Simulation summary

Within DFT-r2SCAN, delafossite CuRhO2 in R-3m is found to have a lattice parameter along the a axis of 3.089 angstrom, a cell length c of 17.07 angstrom, a mass density of 7.008 g/cm^3 and a ⟨d_NN⟩ of 1.887 angstrom. Experiment gives it a = 3.08, c = 17.09 Å. Within SevenNet-l3i5+D3(BJ) (machine-learned potential), Zr₂GeO₆ in P3̄m1 is found to have a lowest zone-center optical phonon frequency (negative if imaginary) of -162.6 cm⁻¹. filled skutterudite LaRu₄P₁₂ was studied in rSCAN (remark: doubtful: it includes the strain energy of another functional's geometry), where its ΔH_f equals -0.76 eV per atom. Al₆N₅P in Cm (ε_biax = -2% in the (001) plane) was studied in DFT-PBE, where its E_strained − E_unstrained equals 9.513 meV atom⁻¹ and its half-trace of the in-plane stress tensor (compression negative) equals -6.402 GPa. B₂NSb in P6̄m2 was studied in rev-vdW-DF2, where its cell volume per atom equals 15.6 Å3/atom. Within HSE06@PBE, a two-dimensional crystal of MoWTe₄ (in-plane ε_xx = ε_yy = +0.75%) is found to have a CBM depth below vacuum of 3.25 eV. W₃VS₈ in P6̄m2 was studied in DFT-r2SCAN, where its net magnetic moment μ equals 0.08 μB/atom. Within GFN1-xTB (tight binding), rocksalt GeC in Fm3̄m (ε_biax = -1.5% in the (001) plane) is found to have a cell volume per atom of 10.4 Å3/atom. Cd₂PI in P3m1 (ε_[112̄0] = +3%, uniaxial) was studied in DFT-PBEsol, where its lattice parameter along the a axis equals 4.330 angstrom, its cell length c equals 7.530 angstrom, its mass density equals 5.084 g/cm^3, its ⟨d_NN⟩ equals 2.595 angstrom, its shortest I nearest-neighbour distance equals 2.964 angstrom and its maximum first-shell bond length around iodine equals 2.986 angstrom. α-PbF₂ in Pnma (ε_biax = -0.5% in the (010) plane) was studied in DFT-PBEsol (remark: without LO-TO splitting), where its highest Γ-point phonon frequency equals 350 cm⁻¹. Measurements on unstrained PbF2 (Fm-3m) find a highest zone-centre phonon of 257 cm⁻¹ (300 K, Raman scattering). Within DFT-PBEsol, MnCoNi₂ in F4̄3m is found to have a ΔH_f of 0.11 eV per atom. Pb₃HgSnS₅ in I4mm (at 4 GPa) was studied in DFT-PBEsol, where its relative change in volume ΔV/V_0 equals -5.816 %.